Computed values

scheelite-type barium molybdate by vdW-DF3-opt2 → lattice constant a 5.593 Å, c-axis lattice parameter 12.717 Å [experiment: a = 5.56 Å (powder XRD)]
Cs2TeI6 in Fm-3m by r2SCAN-L → lattice constant a 11.855 Å [experiment: a = 11.7 Å (K2PtCl6 type, X-ray powder diffraction)]
orthorhombic Ag₈SnSe₆ by PBE (remark: it relaxed far from the starting structure) → lattice constant a 8.089 Å, b 7.929 Å, c-axis lattice parameter 11.246 Å [experiment: a = 11.07 Å (β', 298 K, on the paper's own axes)]
LaCoGe3 in I4mm by revPBE → lattice constant a 4.390 Å, c-axis lattice parameter 9.996 Å [experiment: a = 4.351, c = 9.872 Å (tetragonal BaNiSn3 type, 300 K, powder X-ray diffraction)]
α-Sr3(PO4)2 in R-3m by r2SCAN → lattice constant a 5.391 Å, c-axis lattice parameter 19.821 Å [experiment: a = 5.39, c = 19.79 Å]
Tm2ZnS4 in Pnma by vdW-DF3-opt2 → lattice constant a 13.253 Å, b 7.718 Å, c-axis lattice parameter 6.251 Å [experiment: a = 13.308, b = 7.769, c = 6.285 Å (diffraction, on the paper's own axes)]
Ba3Zr2S7 in P42/mnm by BEEF-vdW → lattice constant a 7.164 Å, c-axis lattice parameter 25.572 Å [experiment: a = 7.079, c = 25.437 Å (n=2 Ruddlesden-Popper, with octahedral rotation, single crystal, single-crystal X-ray diffraction)]
TaNi₃ in P2₁/m by vdW-DF-cx → lattice constant a 4.492 Å, b 5.067 Å, c-axis lattice parameter 8.551 Å, β 100.82 degrees [experiment: a = 4.532, b = 5.125, c = 8.632 Å (quoted cell, on the paper's own axes)]
wakefieldite (yttrium orthovanadate) by revPBE → lattice constant a 7.248 Å, c-axis lattice parameter 6.346 Å [experiment: a = 7.123, c = 6.291 Å (zircon)]
Cu in Fm-3m by OFR2 → lattice constant a 3.557 Å [experiment: a = 3.61 Å (cubic)]
TbFeO3 in Pnma by r2SCAN+U → lattice constant a 5.609 Å, b 7.638 Å, c-axis lattice parameter 5.297 Å [experiment: a = 5.598, b = 7.642, c = 5.329 Å (powder XRD, on the paper's own axes)]
Cs2HgSn3Se8 in P212121 by B3LYP (remark: it relaxed far from the starting structure) → lattice constant a 8.343 Å, b 14.415 Å, c-axis lattice parameter 19.561 Å [experiment: a = 7.92, b = 12.666, c = 18.538 Å (293 K, diffraction, on the paper's own axes)]
2-MnP4 in P-1 by rVV10 → lattice constant a 5.168 Å, b 5.897 Å, c-axis lattice parameter 5.926 Å, interaxial angle alpha 107.18 degrees, β 115.87 degrees, unit-cell parameter γ 93.68 degrees [experiment: a = 5.861, b = 5.104, c = 5.836 Å (diffraction, on the paper's own axes)]
nickel(II) sulfate in Cmcm by r2SCAN+rVV10 → lattice constant a 5.159 Å, b 7.797 Å, c-axis lattice parameter 6.232 Å [experiment: a = 5.155, b = 7.842, c = 6.338 Å (diffraction, on the paper's own axes)]
LuCo₃ in R-3m by vdW-DF-cx → lattice constant a 4.851 Å, c-axis lattice parameter 23.777 Å [experiment: a = 4.955, c = 24.101 Å (PuNi3 type, X-ray diffraction)]
hafnium germanate in I4₁/a by PBE0 → lattice constant a 4.852 Å, c-axis lattice parameter 10.509 Å [experiment: a = 4.85, c = 10.5 Å (scheelite)]